DFT results

Task: estimate the r2SCAN+rVV10 result for C8H12N2O5 (P-1).
Answer: average partial charge on carbon by Bader partitioning 0.86 e, average partial charge on hydrogen by Bader partitioning 0.15 e, average partial charge on oxygen by Bader partitioning -1.21 e and average partial charge on nitrogen by Bader partitioning -1.30 e

Task: estimate the r2SCAN result for Ca3 Ni4 Sn4 (#217).
Answer: L* value 74, CIELAB a* (+ red, − green) 2, CIELAB b* (+ yellow, − blue) -1 and C* (CIELAB color) 3

Task: estimate the r2SCAN result for Ca1 In1 Pt1 (#62).
Answer: V/N 22.4 Å³/atom
Experiment gives it a volume of 22.16 Å³/atom (diffraction).

Task: estimate the r2SCAN result for Zr2Pd3Au4 (C2/m).
Answer: Zr 4d PDOS at EF (states/eV/Zr atom) 0.63, Pd 4d PDOS at EF (states/eV/Pd atom) 0.18 and Au 5d PDOS at EF (states/eV/Au atom) 0.056

Q: What does r2SCAN+SOC give for Mg1 O4 W1 (#141)?
A: The r2SCAN Eg w/ SOC is 4.95 eV.
As measured, Mg1 O4 W1 (P2/c) has an optical gap of 4.17 eV (at an unstated temperature, by ultraviolet–visible spectroscopy, on a sample made by solid-state reaction).

Task: estimate the r2SCAN+rVV10 result for C3H4BrCdN3S (P21/c).
Answer: effective mass of electrons 1.40 mₑ

Q: What does r2SCAN give for Pd4Sn3Si (Pm)?
A: The formation energy is -0.47 eV/atom.

Q: What does r2SCAN give for Fe1 Zn2 Zr3 (#123)?
A: The average partial charge on zirconium by Bader partitioning is 1.18 e, the average partial charge on iron by Bader partitioning is -1.33 e and the average partial charge on zinc by Bader partitioning is -1.10 e.